| Formula | Space group | System | Functional | Remark | Volume [Å³ per atom] | observed |
|---|---|---|---|---|---|---|
| rhombohedral GaAl3P2As2 | R3m | - | rSCAN | - | 21.6 | - |
| cubic Cs2YAgCl6 | Fm-3m | - | DFT (PBEsol) | - | 29.5 | - |
| Cs2TlInBr6 | Fm-3m | at 1.5 GPa | DFT (PBEsol) | - | 35.4 | - |
| trigonal Sc3BN4 | P3m1 | - | SevenNet-0 (machine-learned potential) | - | 12.7 | - |
| LaAsO4 | I41/amd | at 16 GPa | r2SCAN meta-GGA | - | 13.5 | - |
| Li2SiO3 | Cmc21 | -1.6% biaxial strain in the (100) plane | rigid-ion Morse (force field) | - | 9.8 | unstrained Li2SiO3 (Cmc21): volume = 9.83 Å³/atom (298 K, diffraction) |
| trigonal Hg3S2Se | P3m1 | at a pressure of 6 GPa | DFT (PBE) | - | 25.5 | - |
| monoclinic Ga4SbP3As2 | Cm | (001) biaxial strain, ε = -1% | SevenNet-0 (machine-learned potential) | doubtful: it relaxed to a cell whose proportions differ from the given one's by over 8% | 22.9 | - |
| 2H-tungsten(IV) sulfide | - | - | optB88-vdW | - | 18.4 | volume = 17.68 Å³/atom (diffraction) |
| orthorhombic ordered Ga0.8Al0.2P | Imm2 | (001) biaxial strain, ε = -1.2% | GFN1-xTB (tight binding) | - | 22.0 | - |
| cubic ordered Mg0.75Hg0.25 | Pm-3m | - | PET-OMat-S (machine-learned potential) | - | 21.4 | Mg0.75Hg0.25 (R32): volume = 21.68 Å³/atom (diffraction) |
| orthorhombic ordered W0.75Mo0.25Se2 | Imm2 | +3% [001] uniaxial strain | rVV10 | - | 21.8 | - |